C15 ZrW₂, -2.4% (001) biaxial strain by PW91 → V/N 18.3 Å³/atom [experiment: unstrained ZrW2 (Fd-3m): volume 18.40 Å³/atom (diffraction)]
Ag1 Na1 O1 in I4/mmm by RPBE → theoretical minimum direct band gap 1.485 eV
Ca3 I8 Sn1 in P3m1 by rev-vdW-DF2 → E_form -1.68 eV per atom
L12 trinickel silicide, with the lattice vectors of Ni₃Ge by SevenNet-0 (machine-learned potential) (remark: without LO-TO splitting) → highest-frequency Γ mode without LO–TO splitting 245 1/cm
Hf1 N4 Zr3 in P-3m1, ordered P-3m1 structure with 12% unlike-atom pairs by PBE → DOS near E_F (about ±0.4 eV) 0.274 states/eV per atom, ΔE relative to the P-6m2 configuration 0.672 meV per atom
Al8 Co2 Ta1 Ti1 in Imm2 by PET-OMat-S (machine-learned potential) → isotropic shear modulus μ (Hill approximation) 54.47 GPa, isotropic Young's modulus in the Voigt–Reuss–Hill (VRH) scheme 142.5 GPa, isotropic Poisson ratio (VRH) 0.308, polycrystalline longitudinal elastic wave velocity v_l 6.068 km s⁻¹, transverse sound velocity v_t of the polycrystalline aggregate 3.197 km s⁻¹, Debye temperature derived from elastic moduli 435.4 K
Cd5Hg3Te8 in Cm by PET-OMAD-S (machine-learned potential) → E_form -0.29 eV per atom
PtTe in P63/mmc by r2SCAN (remark: doubtful: it includes the strain energy of another functional's geometry) → E_form -0.19 eV per atom
O3 Sn1 Zr1 in R3m by r2SCAN → ε_s 22.7
Al1 Nb5 Ru7 Ti1 in Amm2, +3% axial strain in the [010] direction by LDA (remark: doubtful: the average over energy may be far from the value at the Fermi level itself, and can even change the other way) → DOS near E_F (about ±0.4 eV) 0.789 states/eV per atom
cubic perovskite KSnI3 in Pm-3m, on the lattice of RbSnI3 by r2SCAN → ⟨d_NN⟩ 3.370 Å, average nearest-neighbor distance at the 12-coordinate K site 4.402 Å
Al1 B5 N6 in Amm2 by rev-vdW-DF2 → average electron effective mass 0.64 m_0
Al4 As1 P2 Sb1 in Pmm2, pressure: 3 GPa by PBEsol → hole eff. mass (directional harmonic avg.) 0.357 m_0
Pb2SeTe in R-3m, -1% biaxial strain in the (0001) plane by PET-OMat-S (machine-learned potential) (remark: without LO-TO splitting) → highest-frequency Γ mode without LO–TO splitting 124 1/cm
La1 Na1 O6 Zr2 in Imm2, +1.2% (001) biaxial strain by LDA → theoretical energy band gap 3.73 eV
Fe5 O8 P1 in C2 by r2SCAN → magnetic moment per atom 0.00 μB/atom
Ge1 In1 in I-4m2 by r2SCAN → V/N 22.6 Å³/atom
Se3 Te1 Ti2 in P3m1 by PBE+D3(BJ) → cell parameter a 3.492 Å, unit-cell parameter c 12.66 Å, density 5.715 g/cc, ⟨d_NN⟩ 2.592 Å, minimum first-shell distance around Ti 2.520 Å, maximum first-shell Ti–neighbour separation r_max 2.796 Å
Mo1 Se2 Te2 V1, ultrathin sheet by r2SCAN → DOS near E_F (about ±0.2 eV) 0.436 states/eV per atom
Bi4 Ca1 Cd4 Sr1 in P2/m by r2SCAN (remark: doubtful: it includes the strain energy of another functional's geometry) → E_form -0.46 eV per atom
wurtzite GaP in P63mc by GFN1-xTB (tight binding) → elastic tensor component C44 31.52 GPa, isotropic Poisson ratio (VRH) 0.264, empirically estimated Vickers hardness 5.842 GPa, polycrystalline longitudinal elastic wave velocity v_l 5.704 km s⁻¹, transverse sound velocity v_t of the polycrystalline aggregate 3.230 km s⁻¹, Debye temperature derived from elastic moduli 378.5 K [experiment: GaP (F-43m): Poisson's ratio 0.31 (single crystal), longitudinal speed of sound 6.32 km/s (298 K), transverse speed of sound 3.75 km/s; GaP (zinc-blende, F-43m): Knoop hardness 950 kgf/mm², or 9.32 GPa; GaP (zincblende, F-43m): Debye temperature 450 K]
Ni3 Pd1 Si2 Ti2 in Pmm2 by PET-OMat-S (machine-learned potential) → V/N 12.9 Å³/atom
Ba4 Ge1 In2 Mg2 Si3 in Fmm2, -1% axial strain in the [001] direction by optB88-vdW → DOS near E_F (about ±0.4 eV) 0.456 states/eV per atom
Ge1 Pt2 Si1 Ti2 in R3m, -1% (11-20) biaxial strain by PBEsol → V/N 16.7 Å³/atom